Computed values

Within PBEsol, In4N2PAs (I-4) (under biaxial strain of +3% in the (001) plane, other dimensions fixed) is found to have an energy relative to the unstrained cell of 20.91 meV/atom and a mean in-plane stress, positive in tension of 5.141 GPa. NiZn5 intermetallic (R32) was studied in PBEsol (remark: without LO-TO splitting), where its highest zone-center phonon equals 240 cm⁻¹. Within LDA, TiIr6Rh (Fm-3m) (remark: doubtful: it includes the strain energy of another functional's geometry) is found to have a formation energy of -0.4 eV per atom. Ga4PAsSb2 (Pmm2) was studied in B3PW91, where its calculated band gap equals 1.0 eV. TiNbRu intermetallic (I4mm) was studied in r2SCAN, where its density of states within about 0.2 eV of the Fermi level equals 0.374 states/eV per atom and its mean Fermi velocity equals 5.997 10⁵ m/s. BaAg2SiS3Se (P1) was studied in TM, where its electron effective mass equals 0.27 electron masses. Ag3BiTe4 (silver bismuth telluride) (I4/mmm) (with the lattice vectors of In3BiTe4) was studied in PET-OMat-S (machine-learned potential), where its lowest optical phonon at the zone centre (negative if imaginary) equals -73.80 cm⁻¹. SrMgZrPt2 intermetallic (I-4m2) was studied in MACE-MPA-0 (machine-learned potential), where its bulk modulus equals 68 GPa. Within rVV10, dehydroxylated pyrophyllite (Al2Si4O11) (uniaxial [010] strain of +1.5%) is found to have a volume of 13 Å³ per atom. When unstrained Al2Si4O11 (P-1) is measured, the volume is 13.02 Å³/atom (diffraction). Within LDA, Mg3ZnO4 (magnesium zinc oxide) (C2/m) is found to have a calculated band gap of 3.3 eV. tetragonal YNbO4 (I41/a) was studied in PBEsol, where its static dielectric constant equals 21. Within LDA, CsMgSbBr6 (P312) is found to have a mean electronic relative permittivity of 3.436, a long-wavelength refractive index (mean over directions) of 1.854 and a birefringence (extraordinary less ordinary index) of -0.224. Within LDA, MgHf2Sn intermetallic (P4/mmm) is found to have a volume of 20 Å³ per atom. MoB (molybdenum boride) (I41/amd) (under biaxial strain of +1.6% in the (100) plane, other dimensions fixed) was studied in MACE-MPA-0 (machine-learned potential), where its lowest optical phonon at the zone centre (negative if imaginary) equals 129.1 cm⁻¹. 4H-ZnS (P63mc) was studied in PBEsol (remark: without LO-TO splitting), where its highest zone-center phonon equals 338 cm⁻¹. Experiment gives ZnS (F-43m) a highest zone-centre phonon of 277 cm⁻¹ (Raman scattering at room temperature). Within r2SCAN, LaCoZn intermetallic (P-6m2) (remark: doubtful: a missing or small moment may come from starting with too little spin, or none) is found to have a lowest optical phonon at the zone centre (negative if imaginary) of 73.86 cm⁻¹.